DFT results

Compound	Space group	Case	lab value	Method	Result
Al4 Cu3 Ni1	P4/mmm, #123	+1.5% (110) biaxial strain, out-of-plane dimension fixed	-	DFT-PBEsol	mean density of states in a window of roughly ±0.2 eV centred on E_F 0.248 states/eV per atom; strain energy E_s 5.410 meV/atom; average in-plane normal stress (+ tensile, − compressive) 4.571 GPa
Al1 Ga2 N5 Y2	R-3m, #166	-	-	DFT-PBE	theoretical bandgap energy 0.99 eV
Re1 S2 Se2 Ti1	-	2D sheet	-	WC	mean density of states in a window of roughly ±0.2 eV centred on E_F 0.333 states/eV per atom
Nb1 S2 Se2 W1	P3m1, #156	-	-	DFT (LDA)	mean density of states in a window of roughly ±0.2 eV centred on E_F 0.469 states/eV per atom
O6 Sr2 Ti1 Zr1	I4/m, #87	-	-	DFT-PBE	volume per atom 13.2 Å3/atom
Al1 Ga1 N5 Sc3	I4mm, #107	-0.75% equibiaxial strain in (001)	-	DFT-r2SCAN	directionally averaged hole effective mass (harmonic mean) 0.342 m_e; strain energy E_s 1.653 meV/atom; average in-plane normal stress (+ tensile, − compressive) -3.196 GPa
K2NiF4-type barium orthoplumbate	-	-	a = 4.305, c = 13.273 Å, density = 7.34 g/cm³ (tetragonal)	DFT-PBEsol	a-axis lattice constant 4.326 Å; lattice constant c 13.18 Å; density ρ 7.348 g/cm^3; average nearest-neighbour interatomic distance 2.268 Å
Cu5 Mn1	P2/m, #10	-	-	DFT-PBE	volume per atom 12.3 Å3/atom